{"formula": "ZrIr", "sg": "Pm-3m", "xc": "BLYP", "spin moment of Ir [μB]": 0.00}
{"formula": "α-Li2IrO3", "sg": "C2/m", "xc": "PBE+D3", "spin moment of Ir [μB]": 0.46, "lab value": "ordered moment 0.4 μB (for Ir, 5.9 K, neutron powder diffraction)"}
{"formula": "BaIrO3", "sg": "Pm-3m", "xc": "revTPSS", "spin moment of Ir [μB]": 0.00}
{"formula": "post-perovskite calcium iridate", "xc": "r2SCAN+rVV10", "spin moment of Ir [μB]": 0.41}
{"formula": "HoIr", "sg": "Pm-3m", "xc": "rev-vdW-DF2", "remark": "4f moments left out", "spin moment of Ir [μB]": 0.00}